hexagonal perovskite Ba5Ta4O15: calculated and measured properties

Volume
- calculated, optB86b-vdW: 14.32 Å³/atom
- calculated, r2SCAN: 14.38 Å³/atom
- calculated, HSE06: 14.35 Å³/atom
- calculated, PET-OMat-S (machine-learned potential): 14.87 Å³/atom
- calculated, AM05: 14.22 Å³/atom
- calculated, PBE: 14.7 Å³/atom
- calculated, r²SCAN+rVV10: 14.2 Å³/atom
- calculated, PBEsol: 14.1 Å³/atom
- calculated, HSEsol: 13.95 Å³/atom
- calculated, LDA: 13.69 Å³/atom
- calculated, MACE-MPA-0 (machine-learned potential): 14.97 Å³/atom
- calculated, optB88-vdW: 14.49 Å³/atom
- calculated, PBE0: 14.35 Å³/atom
- calculated, B3LYP: 14.84 Å³/atom
- measured: 14.29 Å³/atom (298 K, diffraction)

Lattice constant c
- calculated, revPBE+D3: 11.85 Å
- calculated, r2SCAN: 11.85 Å
- calculated, optB88-vdW: 11.87 Å
- calculated, B3LYP: 12 Å
- calculated, r²SCAN+D3: 11.8 Å
- calculated, rVV10: 11.94 Å
- calculated, PBE: 11.95 Å
- calculated, SCAN: 11.82 Å
- calculated, LDA: 11.63 Å
- calculated, HSE06: 11.86 Å
- calculated, BLYP: 12.12 Å
- calculated, PBE0: 11.86 Å
- calculated, MS2: 11.83 Å
- calculated, PBEsol: 11.76 Å
- measured: 11.82 Å (298 K, powder X-ray diffraction)